| Compound | Space group | Case | Method | Remark | Result | lab value |
|---|---|---|---|---|---|---|
| AgClSrTe | P4/nmm | - | PBEsol | - | static dielectric constant ε0 14.9 | - |
| CoFe4Ni15 | P4/mmm | at 3 GPa | r2SCAN | - | length of lattice vector a 3.487 angstrom; lattice parameter c 17.54 angstrom; D_calc 9.053 g cm⁻³; mean NN distance 2.466 angstrom; minimum distance from Ni to its nearest neighbors 2.466 angstrom; largest Ni–ligand distance in the first coordination shell 2.476 angstrom | - |
| Al4CO4 | Cmc21 | +1% uniaxial strain along [100] | SCAN | - | median optical transition energy 9.747 eV; energy relative to the unstrained structure 0.816 meV/atom; σ (uniaxial, tension positive) 2.310 GPa | - |
| ordered AlAs0.8P0.2 | I-4 | - | GFN1-xTB (tight binding) | - | atomic volume 21.6 Å³ per atom | - |
| MoCu | Pmma | - | optB86b-vdW | - | density of electronic states g(E) within roughly 0.2 eV on either side of the Fermi level 0.745 states/eV per atom; average band velocity magnitude at EF 3.776 10⁵ m/s | - |
| R-Nb2O5 | - | biaxially strained by -1% in the (010) plane | r2SCAN | - | calculated lowest direct bandgap 3.354 eV | unstrained Nb2O5 (orthorhombic, Pbam): band gap 3.5 eV |
| CGaTi3 | Pm-3m | biaxially strained by +1.5% in the (001) plane | PBEsol+SOC | - | density of electronic states g(E) within roughly 0.2 eV on either side of the Fermi level 0.660 states/eV per atom | - |
| TaW7 | P4/mmm | - | PBEsol | - | density of electronic states g(E) within roughly 0.2 eV on either side of the Fermi level 0.355 states/eV per atom | - |
| AgF12Sb2 | P-1 | - | HSE06+D3(BJ) | - | calculated bandgap 0.00 eV | - |
| BaAl2HfO6 | R-3 | - | revTPSS | - | median optical transition energy 10.32 eV | - |
| C6N12O16 | P21/c | at 1 GPa | rVV10 | - | atomic volume 11.1 Å³ per atom | C6N12O16 (P21/c) at ambient pressure: volume 12.14 Å³/atom (298 K, diffraction) |
| ordered HfPtS1.5Se2.5 | P3m1 | at 2 GPa | r²SCAN+D3(BJ) | - | atomic volume 21.3 Å³ per atom | - |
| As6BGa2Sb3 | P3m1 | - | r²SCAN+D3(BJ) | - | D_calc 5.149 g cm⁻³; mean NN distance 2.455 angstrom; length of lattice vector a 3.790 angstrom; lattice parameter c 25.01 angstrom; mean B-site bond distance (CN = 4) 2.236 angstrom | - |
| Al2C3MgNb6 | Cc | - | PBEsol | - | density of electronic states g(E) within roughly 0.4 eV on either side of the Fermi level 0.388 states/eV per atom; total energy minus that of the Cm configuration in which 67% of pairs are unlike 0.073 meV/atom | - |
| AgFeIr2 | Fm-3m | - | LDA | doubtful: it includes the strain energy of another functional's geometry | enthalpy of formation 0.50 eV/atom | - |
| CrCs2F5 | P4/mmm | - | HSE06 | doubtful: it includes the strain energy of another functional's geometry | enthalpy of formation -3.04 eV/atom | - |
| ordered Mg0.5Zn0.5S | P-4m2 | biaxially strained by +0.75% in the (001) plane | vdW-DF3-opt2 | - | calculated lowest direct bandgap 2.428 eV | - |
| CoHf5Os4 | P4/mmm | - | MACE-MPA-0 (machine-learned potential) | - | enthalpy of formation -0.64 eV/atom | - |
| FeIrNbNi | Pmmm | two-up, one-down spin sequence | LDA | - | density of electronic states g(E) within roughly 0.4 eV on either side of the Fermi level 0.820 states/eV per atom; DOS spin polarization near EF -11.66 %; highest spin magnetic moment among all atomic sites 1.424 μB; energy difference E − E(ferromagnetic start) 41.03 meV per Fe atom | - |
| He | Im-3m | - | LDA+SOC | - | calculated lowest direct bandgap 17.82 eV | - |
| RuCuAl4 | P4/mmm | +0.75% biaxial strain in the (001) plane | r2SCAN | - | density of electronic states g(E) within roughly 0.2 eV on either side of the Fermi level 0.430 states/eV per atom; energy relative to the unstrained structure 0.829 meV/atom; mean in-plane stress σ∥ (positive = tensile) 1.208 GPa | - |
| Y2CoNi4Si3 | P-4m2 | -2% uniaxial strain along [100] | r2SCAN | - | total magnetic moment per atom 0.23 μ_B/atom | - |
| MgSe4Sn2Sr | Cmmm | biaxially strained by +1.5% in the (100) plane | r²SCAN-L | - | atomic volume 26.9 Å³ per atom | - |
| ordered GeSe0.25Te0.75 | Pmc21 | biaxially strained by -1.5% in the (001) plane | HSE06 | - | calculated bandgap 0.46 eV | - |
| AlCa5Mg4 | P4/mmm | - | PBEsol | - | K0 29 GPa | - |
| BaCaTi2O6 | Pmm2 | +2.4% biaxial strain in the (100) plane | PBEsol | - | energy relative to the unstrained structure 8.351 meV/atom; mean in-plane stress σ∥ (positive = tensile) 4.169 GPa | - |
| ordered In0.5Ga0.5As0.5Sb0.5 | Pmmn | - | MACE-MPA-0 (machine-learned potential) | doubtful | atomic volume 24.7 Å³ per atom | - |
| Li3Pt7 | C2/m | - | PET-OMat-S (machine-learned potential) | - | Voigt–Reuss–Hill shear modulus 63.65 GPa; E_Hill 168.9 GPa; isotropic Poisson ratio (VRH) 0.327; polycrystalline longitudinal elastic wave velocity vl 3.948 km s⁻¹; isotropic aggregate VS 2.003 km s⁻¹; θD from the mean sound velocity 274.1 K | - |
| wurtz-stannite AgCd2GaS4 | - | under uniaxial strain of -1.2% in the [001] direction | HSE06 | - | calculated bandgap 2.29 eV | unstrained AgCd2GaS4 (Pmn21): band gap 2.15 eV (300 K) |
| Ni7Ge | Fm-3m | - | r2SCAN | - | calculated bandgap 0.00 eV | - |
| C5Ge3Si6 | R3m | - | r²SCAN+rVV10 | - | length of lattice vector a 2.931 angstrom; lattice parameter c 72.53 angstrom; D_calc 4.123 g cm⁻³; mean NN distance 1.986 angstrom; minimum distance from C to its nearest neighbors 1.519 angstrom; largest C–ligand distance in the first coordination shell 1.944 angstrom | - |
| PbCdSe2 | I-42d | - | SOGGA | - | electron band mass 0.46 m_e | - |